DFT results

[HSE] KTaO3 in Pm-3m: formation energy = -2.74 eV per atom [experiment: formation enthalpy = -1408 kJ/mol (perovskite, powder, calorimetry)]